At the PBE level, a quartz-type germanium oxide(0001) slab (7.7 Å thick film) shows a γ_surf of 0.82 J/m^2.
Experimentally, Ge2Sb2Te5 (P-3m1) has an optical gap of 0.5 eV (hexagonal). At the r2SCAN+rVV10 level, hexagonal Ge2Sb2Te5 (P-3m1) shows a computed widest band gap in the vicinity of the Fermi level of 0.371 eV and a computed highest occupied to lowest unoccupied eigenvalue gap of 0.371 eV.
According to rigid-ion Morse (force field), an ordered Sr₀.₂₅Ca₀.₇₅O(112̄0) slab (R3̄m) (8.6 Å thick film) has a γ_surf of 1.32 J/m^2.
At the PBEsol level, ordered Ga₀.₆In₀.₄Sb (R3m) shows an a-axis lattice constant of 4.440 Å, a length of lattice vector c of 54.41 Å, a ρ of 5.618 g/cc, an average nearest-neighbour interatomic distance of 2.692 Å and a smallest interatomic separation of 2.648 Å.
At the MS2 level, an ultrathin sheet of ordered W₀.₅Mo₀.₅O₃ (Amm2) (1-layer-thick film) (remark: doubtful) shows a valence band maximum below the vacuum level of 8.81 eV.
At the r2SCAN level, the (100) surface of HfZr5Au2Ag (Fmm2) (9.2 Å film) shows a mean density of states in a window of roughly ±0.2 eV centred on EF of 1.147 states/eV per atom.
Measurements on BiAuSr (P63/mmc) find a = 4.795, c = 8.677 Å (diffraction). At the PBE level, BiAuSr (P6₃/mmc) shows an a-axis lattice constant of 4.898 Å, a length of lattice vector c of 8.888 Å, a ρ of 8.878 g/cc, an average nearest-neighbour interatomic distance of 3.084 Å and a smallest interatomic separation of 2.828 Å.
According to r2SCAN+D3(BJ), a sheet of Zr2SSe3 (Cm) (2 layers) (remark: doubtful) has an EA of 5.20 eV.
According to PBEsol, a PbSiGe₂(112̄0) slab (R3m) (10.4 Å thick film) has a γ_surf of 0.71 J/m^2.
At the PBEsol level, the neutral V_Ge defect (site 1 of 2) in Pt₂Ge (P31m) (Pt-rich limit, 27-atom supercell) shows a defect formation enthalpy ΔHf of 1.60 eV.
According to PET-MAD-S 1.6 (machine-learned potential), the Sn_Al defect in AlGa₂N₂As (P3m1) (sublattice concentration 1/4) has an energy of substitution of 3.72 eV.
At the PBEsol level, CaPbSnHfO6 (Pmm2) shows a ρ of 7.763 g/cc, an average nearest-neighbour interatomic distance of 2.117 Å, an a-axis lattice constant of 5.735 Å, a lattice constant b of 5.746 Å, a length of lattice vector c of 4.157 Å and an avg. distance from Pb to its 8 NNs of 2.742 Å.